At the r2SCAN level, TiTaAl6 (P4/mmm) shows a N(EF) of 0.243 states/eV per atom. According to MACE-MPA-0 (machine-learned potential), ordered In0.6Al0.4As (Imm2) (remark: without LO-TO splitting) has a highest-frequency Γ mode without LO–TO splitting of 334 cm-1. According to SevenNet-0 (machine-learned potential), ordered Sn0.25Si0.75O2 (C2) has a bulk modulus K of 12 GPa. According to r2SCAN, ordered Sn0.5Ge0.5Te (C2/m) ((100)-plane biaxial strain: -0.75%) has a lattice parameter along the a axis of 22.70 Å, a lattice parameter b of 4.337 Å, a cell parameter along the c axis of 7.598 Å, a mass per unit volume of 6.301 g/cm³, a mean NN distance of 3.019 Å and a minimum distance from Sn to its nearest neighbors of 3.046 Å. At the GLLB-SC level, SnGeSSe (Pm) shows a calculated band-gap energy of 1.13 eV. At the LDA level, hcp platinum shows a frequency of the lowest Γ-point optical mode (negative values denote imaginary frequencies) of 20.40 cm-1. At the PBE+U level, Re6Pb2MnO18 (R-3m) shows a largest local magnetic moment (spin contribution) of 4.750 μB. At the PBE0 level, theta-aluminum(III) oxide shows a calculated band-gap energy of 7.02 eV. As measured, it has a band gap of 7.4 eV (θ). According to PBEsol, a sheet of PbO (-1.5% uniaxial strain in its plane, at right angles to a shortest lattice vector) has an energy difference ΔE with respect to the unstrained lattice of -0.071 meV/atom and a uniaxial stress as force per unit width (positive for tension) of 0.021 N/m. At the r2SCAN+rVV10 level, Hf3Ti5Si8 (Pmm2) (at 5 GPa) shows a calculated band-gap energy of 0.00 eV. According to r2SCAN, disodium peroxide (P4/mmm) has a calculated band-gap energy of 0.00 eV. According to LAK, Sr2Co2O5 (P4/mmm) has an electronic density of states near the Fermi level (within about 0.2 eV) of 0.439 states/eV per atom, a spin polarisation in the vicinity of the Fermi level of -80.02 % and a largest local magnetic moment (spin contribution) of 2.828 μB. When SrCoO2.5 (Ima2) is measured, the ordered moment is 3.12 μB (for Co, give or take 0.13, the larger of two, on the octahedral site, at 10 K, by neutron diffraction, on a powder). According to PBEsol, Nb4V2C3N3 (P3m1) (+3% biaxial strain in the (11-20) plane) has a strain along the (11-20) plane normal of -2.363 %. According to PBEsol, InTlBi2 (P3m1) (1.5 GPa) has an electronic density of states near the Fermi level (within about 0.2 eV) of 0.108 states/eV per atom. According to PET-OMAD-S (machine-learned potential), PbSn4Se5 (I4/mmm) (uniaxial [100] strain of +1.2%) has an atomic volume of 26.8 A^3/atom. According to PBE+U, cubic perovskite KNiF3 (Pm-3m) (-1.2% uniaxial strain along [110]) has a net magnetization of 0.00 μ_B/atom. According to LDA, NiAs-type PtSn (P63/mmc) has an atomic volume of 19.8 A^3/atom. In the lab, it shows a volume of 19.78 Å³/atom (diffraction). At the PET-OMAD-S (machine-learned potential) level, CsPbClBr2 (P4/mmm) shows a bulk modulus K of 22 GPa. According to SevenNet-l3i5 (machine-learned potential), BaAl2TiO6 (P4/mmm) (remark: without LO-TO splitting) has a highest-frequency Γ mode without LO–TO splitting of 1014 cm-1. At the PBEsol level, AuCu3-type ThSn3 (Pm-3m) ((001)-plane biaxial strain: -2%) shows an atomic volume of 25.5 A^3/atom. Measurements on unstrained ThSn3 (Pm-3m) find a volume of 26.31 Å³/atom (diffraction). According to PET-MAD-S 1.6+D3(BJ) (machine-learned potential), In3TeSeS (Cm) ((100)-plane biaxial strain: +1%) has an atomic volume of 31.1 A^3/atom. At the PBE level, MoRe3 (I4/mmm) shows a ΔEf of 0.12 eV atom⁻¹. According to PET-OMat-S (machine-learned potential), WRuN (P4/nmm) has an atomic volume of 11.6 A^3/atom. According to r2SCAN, Pb2Zn2S3Se (P3m1) has an atomic volume of 27.0 A^3/atom.